RuHf₆TeSe (#174) was studied in vdW-DF-cx, where its electronic density of states near the Fermi level (within about 0.2 eV) equals 0.590 states/eV per atom. cubic FeSrO₃ (all spins aligned parallel) was studied in PBEsol+SOC, where its maximum local spin moment equals 2.659 Bohr magnetons and its magnitude of the largest atomic orbital magnetic moment equals 0.021 Bohr magnetons. In the lab, FeSrO3 (cubic perovskite, Pm-3m) shows an ordered moment of 2.7 μB (for Fe, spiral order, near-stoichiometric oxygen). Fe₄V₃TiTa₄ (#10) was studied in DFT-r2SCAN, where its K0 equals 234 GPa. MgAg₂SiO₄ (#82) (at p = 6 GPa) was studied in DFT-PBEsol, where its directionally averaged hole effective mass (harmonic mean) equals 2.258 m_e. MnBeS₂ (#122) (at p = 3 GPa) was studied in DFT-HSE06 (remark: doubtful), where its directionally averaged hole effective mass (harmonic mean) equals 0.766 m_e. Within PET-MAD-S 1.6+D3(BJ) (machine-learned potential), C₄H₅F₃O₃ (#2) (at p = 6 GPa) is found to have a volume per atom of 8 Å³ per atom. TaPtSe2Te2 (P-3m1) was studied in r2SCAN+rVV10, where its volume per atom equals 25 Å³ per atom. SnPb₅S₅Se (#6) (+2% [100] uniaxial strain, lateral dimensions fixed) was studied in MS-PBEl, where its calculated Eg equals 0.6 eV. CoFe₇ (#166) was studied in SevenNet-0 (machine-learned potential) (remark: without LO-TO splitting), where its highest optical phonon frequency at Γ equals 225 cm^-1. Within rVV10, PbFBr (Cmcm) (started as P21/m) is found to have a calculated smallest direct gap of 2.813 eV. Within MACE-MPA-0 (machine-learned potential), D03 Fe₃Ge (-1% biaxial strain parallel to (110)) is found to have a strain energy of 2.668 meV atom⁻¹ and an average in-plane stress (tensile positive) of -3.653 GPa. LaGe₂BiO₆ (#166) was studied in DFT-r2SCAN, where its mass density equals 5.273 g/cc, its average nearest-neighbour interatomic distance equals 2.009 Å, its lattice parameter a equals 6.373 Å, its unit-cell parameter c equals 15.82 Å and its Ge-site bond length averaged over the 3 nearest neighbours equals 1.936 Å. Within PET-MAD-S 1.6 (machine-learned potential), ZnHg2STe2 (P3m1) is found to have a ΔHf of -0.3 eV/atom. Within r2SCAN+rVV10, PtNb (#221) is found to have a ΔHf of -0.3 eV/atom. Bi₃Mg₄Rb (#123) was studied in HSE03, where its calculated smallest direct gap equals 0.956 eV. GaLa₂Te (#63) was studied in DFT-PBEsol, where its ΘD (elastic) equals 221.3 K. SrCuSBr (P4/nmm) was studied in DFT-r2SCAN, where its volume per atom equals 23 Å³ per atom. CdFeC2O6 (R-3) (spins ferromagnetic) was studied in DFT-HSE06 (remark: doubtful: it includes the strain energy of another functional's geometry), where its ΔHf equals -1.5 eV/atom. Within rVV10, C₄H₁₁NO₂ (#14) is found to have a calculated Eg of 5.0 eV. Within SCAN, GaZn₃Pd₄Ba₂ (#115) (remark: doubtful: it includes the strain energy of another functional's geometry) is found to have a ΔHf of -0.6 eV/atom. Within DFT-HSE06, B1 HfN is found to have an electronic density of states near the Fermi level (within about 0.2 eV) of 0.262 states/eV per atom, an average Fermi velocity of 12.65 10⁵ m/s, a polycrystalline shear modulus in the Voigt-Reuss-Hill approximation of 172.2 GPa, an E_VRH of 430.5 GPa, a ν (Hill average) of 0.250 and a polycrystalline longitudinal elastic wave velocity vl of 6.111 km s⁻¹. In experiments on it, the shear modulus is 202 GPa (cubic), the Young's modulus is 420 GPa (ceramic, 298 K, 5% porosity) and the Poisson's ratio is 0.25 (cubic). Within DFT-r2SCAN, SnAu (#11) is found to have a volume per atom of 22 Å³ per atom. Experiment gives SnAu (P63/mmc) a volume of 22.35 Å³/atom (diffraction). Within optB86b-vdW, CoNbHfSi₂ (#12) is found to have an electronic density of states near the Fermi level (within about 0.2 eV) of 0.587 states/eV per atom. Within vdW-DF-C09, InHf₂Ge (#123) is found to have an electronic density of states near the Fermi level (within about 0.2 eV) of 0.376 states/eV per atom and an average Fermi velocity of 5.752 10⁵ m/s.